Simulation summary

tetragonal Zr2TiAg3 (#123) | SevenNet-l3i5 (machine-learned potential) | bulk modulus 110 GPa
trigonal BaLaO6I (#149), keeping the BaLuO6I lattice | PBEsol+SOC | theoretical band gap 2.38 eV
monoclinic AgCd2InSe4 (#8), keeping the AgCd2GaSe4 lattice | HSEsol | theoretical smallest direct gap 0.681 eV
monoclinic Y6Ag4AlGa (#12), (010) in-plane biaxial strain of +0.8% | BEEF-vdW | density of states within about 0.4 eV of the Fermi level 0.915 states/eV per atom
orthorhombic V2W3O12 (#60) | CHGNet 0.3.0 (machine-learned potential) | volume 17.8 Å³ per atom
trigonal LiHf2Cl6 (#162), under an applied pressure of 1 GPa | OFR2 | volume 20.3 Å³ per atom
orthorhombic TaSi2 (#63) | DFT-PBEsol | bulk modulus 171 GPa [expt.: TaSi2 (P6422): bulk modulus 192.5 GPa (295 K, resonant ultrasound spectroscopy)]
rhombohedral NaRhF6 (#148), (0001) in-plane biaxial strain of +0.5% | DFT-r2SCAN | net moment 0.25 μB per atom
Sb7O5F11 (C2) | evGW0@r2SCAN | theoretical smallest direct gap 5.722 eV
monoclinic C13H11Br2N2Sb (#8), (001) in-plane biaxial strain of +1% | DFT-HSE06 | volume 15.1 Å³ per atom [expt.: unstrained C13H11Br2N2Sb (Cm): volume 12.23 Å³/atom (120 K, diffraction)]
monoclinic In2Al2SeS3 (#12), C2/m ordering, 60% unlike pairs | vdW-DF-cx | density of states within about 0.4 eV of the Fermi level 0.084 states/eV per atom
hexagonal NbB2 | DFT-HSE06 | density of states within about 0.2 eV of the Fermi level 0.282 states/eV per atom | mean Fermi velocity 10.04 10⁵ m/s
C7H4Br2Se (P21/m) | DFT (LDA) (remark: doubtful) | mean electron mass 1.33 electron masses
Mn2S3 (R-3c), at 3 GPa | DFT-HSE06 | largest spin moment on one atom 3.386 μB
Ni6GaAl5 (Cmmm) | PBEsol+DMFT | largest lasting moment of a d shell in the paramagnet 0.045 μB | largest instantaneous moment of a d shell 0.937 μB | mass enhancement of the quasiparticles 1.161
tetragonal TiMoCN (#123) | DFT-r2SCAN (remark: without LO-TO splitting) | top optical phonon 564 cm⁻¹
Ti3Se2Te4 (P-6m2) | DFT-HSE06 (remark: doubtful) | theoretical smallest direct gap 0.708 eV
monoclinic Se (#12) | DFT (LDA) (remark: doubtful: it includes the strain energy of another functional's geometry) | energy relative to the P3221 structure 43.59 meV/atom
monoclinic ordered Sr0.5Ca0.5N2 (#5), under an applied pressure of 2 GPa | DFT-r2SCAN | density of states within about 0.2 eV of the Fermi level 0.422 states/eV per atom
NiCu2Sn4 (R-3m), on the lattice of AuCu2Sn4 | DFT-r2SCAN | mean distance to the nearest neighbour 2.644 Å | mean distance from the Ni site to its 8 nearest neighbours 2.686 Å
Cu3TaS3Te (R3m), +1% uniaxial strain along [1-100] | SCAN+rVV10 | theoretical smallest direct gap 2.316 eV
hexagonal AsCl5 (#194), keeping the SbCl5 lattice | PBE0 | theoretical band gap 3.64 eV
tetragonal AuInSn (#99), under an applied pressure of 4 GPa | DFT-PBEsol | density of states within about 0.2 eV of the Fermi level 0.396 states/eV per atom
Zn2SiO4-V, (001) in-plane biaxial strain of +3% | DFT-PBEsol | volume 10.2 Å³ per atom [expt.: unstrained Zn2SiO4 (Imma): volume 9.90 Å³/atom (diffraction)]
L10 NiPt (P4/mmm), +1.5% shear strain between [001] and [100] | MEAM (force field) | energy relative to the unstrained cell 0.998 meV/atom | shear stress 1.641 GPa
CoPt2Ni3Si6 (P4mm), +1% uniaxial strain along [110], other dimensions held | MACE-MPA-0 (machine-learned potential) | energy relative to the unstrained cell 1.104 meV/atom | uniaxial stress, positive in tension 2.770 GPa
Pb2SnO4 (I4/mmm), at 3 GPa | TASK | mean electron mass 0.44 electron masses
Rb2MgMnF6 (Fm-3m), spins alternating (111) planes | DFT-PBEsol | largest spin moment on one atom 4.550 μB | energy relative to the ferromagnetic start -1.53 meV per Mn atom
monoclinic C12H8AgN5O3 (#5), under an applied pressure of 4.5 GPa | DFT (LDA) | mean electron mass 1.77 electron masses
monoclinic Mn2VS4 (#12) | SevenNet-0 (machine-learned potential) | bulk modulus 56 GPa
trigonal Ti3TaCd2C2 (#156) | DFT-r2SCAN | bulk modulus 130 GPa
monoclinic LaAlSe2 (#8), under an applied pressure of 6 GPa | MS2 | median energy of the optical transitions 3.032 eV